Simulation summary

Within AM05, SrMn2Si2 (space group Fmmm) is found to have a volume of 16.9 Å³/atom.
KCO2H (space group Cmcm, no. 63) was studied in DFT (PBEsol), where its volume equals 13.7 Å³/atom.
Within r2SCAN meta-GGA, cesium lead iodide dibromide (space group Pmn2_1, no. 31) is found to have a volume of 41.4 Å³/atom.
Within MACE-MPA-0 (machine-learned potential), TiNi6Ge6 (space group P6/mmm, no. 191) is found to have a volume of 13.4 Å³/atom.
InCrO3 (space group R-3, no. 148) was studied in HSE06 hybrid DFT, where its volume equals 11.1 Å³/atom.
Within DFT (PBEsol), Co3GaAl2In (space group C2/m, no. 12) is found to have a volume of 13.8 Å³/atom.
Pd4Au4Ag (space group I4/mmm) was studied in PET-MAD-S 1.6 (machine-learned potential), where its volume equals 16.4 Å³/atom.
SbNbO4 (space group C2/c, no. 15) was studied in HSE06 hybrid DFT, where its volume equals 13.1 Å³/atom. Measurements on SbNbO4 (Pna21) find a volume of 13.47 Å³/atom (diffraction).
Within r²SCAN+rVV10, YTOS (space group I4/mmm, no. 139) is found to have a volume of 14.7 Å³/atom.
MnFe2Co3 (space group P4/mmm, no. 123) was studied in MACE-MPA-0 (machine-learned potential), where its volume equals 11.7 Å³/atom.
RuCo2GeSi2 (space group P4mm, no. 99) was studied in PET-OMat-S (machine-learned potential), where its volume equals 12.1 Å³/atom.
LaRh6In5 (space group Cmmm, no. 65) was studied in r2SCAN meta-GGA, where its volume equals 17.5 Å³/atom.
V3Cr4 (space group R3m, no. 160) was studied in DFT (PBEsol), where its volume equals 11.8 Å³/atom.
Within r2SCAN meta-GGA, RuCo2NiRh2Al6 (space group Pmm2) is found to have a volume of 12.4 Å³/atom.
L10 NiFe (space group P4/mmm) was studied in CHGNet 0.3.0 (machine-learned potential), where its volume equals 11.2 Å³/atom. As measured, it has a volume of 11.49 Å³/atom (diffraction).
Mn3Fe4 (space group I4/mmm, no. 139) was studied in r2SCAN meta-GGA, where its volume equals 11.3 Å³/atom.